Simulation summary

Crystal & Space group & System & Theory & Remark & Result & observed \\
\hline
trigonal OsNb2 & P-3m1, #164 & - & HSE & - & calculated bandgap 0.00 eV & - \\
Rb3VO4 & P-43m & - & r²SCAN & - & ΔHf -2.26 eV per atom & - \\
tetragonal InIr2W & P4/mmm, #123 & - & GGA-PBEsol & - & frequency of the lowest Γ-point optical mode (negative values denote imaginary frequencies) 99.14 cm^-1; phonon resistivity ρph perpendicular to c at T = 300 K 11.31 micro-ohm cm; ρph(300 K) along c 8.975 micro-ohm cm; electron-phonon coupling constant λ 0.399; electron MFP at 300 K 10.79 nm & - \\
hexagonal InY2 & P63/mmc, #194 & +2.4% uniaxial strain parallel to [1-100] & GGA-PBEsol & - & volume per atom 27.4 Å³/atom & unstrained InY2 (P63/mmc): volume = 28.26 Å³/atom (diffraction) \\
rhombohedral SnNiF6 & R-3, #148 & at 10 GPa & HSE & - & a-axis lattice constant 4.755 Å; cell length c 13.70 Å; mass per unit volume 5.409 g/cm3; mean NN distance 1.953 Å; d_min(Sn–first shell) 1.952 Å; first-shell Sn bond distance (max.) 1.952 Å & SnNiF6 (R-3) at ambient pressure: a = 5.15 Å (powder, uncertain last digit) \\
hexagonal AlTaMg2B8 & P6/mmm, #191 & - & r2SCAN+SOC & - & ΔHf -0.35 eV per atom & - \\
trigonal PtRbO6Cl & P312, #149 & uniaxial ε_[0001] = +1%, ε⊥ = 0 & r²SCAN & - & mean NN distance 1.871 Å; d_min(Pt–first shell) 1.986 Å; first-shell Pt bond distance (max.) 1.986 Å & - \\
tetragonal Ga2AgSc3 & P4/mmm, #123 & - & rev-vdW-DF2 & - & density of states N(E) averaged over approximately EF ± 0.2 eV 0.798 states/eV per atom & - \\
LaPdGe2Si & I4mm & +1% biaxial strain in the (100) plane & GGA-PBEsol & - & density of states N(E) averaged over approximately EF ± 0.2 eV 0.259 states/eV per atom; average in-plane stress (tensile positive) 1.203 GPa & - \\
HfGeS2 & R-3m & - & GGA-PBEsol & - & volume per atom 21.2 Å³/atom & - \\
orthorhombic CrB & Cmcm, #63 & - & SevenNet-l3i5 (machine-learned potential) & without LO-TO splitting & maximum zone-center phonon frequency (no LO-TO splitting) 792 cm^-1 & - \\
Heusler GaCo2Hf & - & uniaxial ε_[111] = -3%, ε⊥ = 0 & MACE-MPA-0 (machine-learned potential) & without LO-TO splitting & maximum zone-center phonon frequency (no LO-TO splitting) 240 cm^-1 & - \\
SrB2SiS6 & P1 & - & RPA@r2SCAN & - & ΔHf -1.11 eV per atom & - \\
γ-InSe & R3m & -1.5% uniaxial strain along [1-100] & B3LYP & - & calculated bandgap 1.46 eV & unstrained InSe (R3m): band gap = 1.22 eV (modulated reflectance at room temperature) \\
rhombohedral GeTe & - & - & DD-r2SCANH & - & calculated lowest direct band-gap energy E_dir 0.963 eV & - \\
orthorhombic AuPdRhZr & Pmmm, #47 & - & vdW-DF-cx & - & ΔHf -0.74 eV per atom & - \\